ordered Al₀.₅Ga₀.₅Pt [#139] by PET-OMat-S (machine-learned potential) (remark: without LO-TO splitting) => top optical phonon 241 cm⁻¹
Bi₂O₂Te [#139] by DFT-r2SCAN => lattice constant a 3.989 Å, lattice constant c 12.79 Å, density 9.425 g/cm³, mean distance to the nearest neighbour 2.561 Å, shortest distance from O to its first shell of neighbours 2.341 Å, longest distance from O to its first shell of neighbours 2.341 Å [experimental value: a = 3.98, c = 12.7 Å (tetragonal layered)]
PtAu3 [C2/m], +2.4% biaxial strain in the (001) plane by DFT-HSE06 (remark: without LO-TO splitting) => top optical phonon 153 cm⁻¹
Be₄SSe₄Zn [#119] by DFT-PBEsol (remark: without LO-TO splitting) => top optical phonon 595 cm⁻¹
Mo₃Ta₂Ti [#123] by r2SCAN+SOC => density of states within about 0.2 eV of the Fermi level 1.101 states/eV per atom
NRuV₃ [#221] by DFT-HSE06 => lowest optical phonon at the zone centre (negative if imaginary) 75.71 cm⁻¹
Al₂Ru [#139], ε_[110] = -2.25%, uniaxial by DFT-PBEsol => lowest optical phonon at the zone centre (negative if imaginary) 255.1 cm⁻¹
GeS₂Sc₃ [#164] by PET-OMAD-S (machine-learned potential) => bulk modulus 95 GPa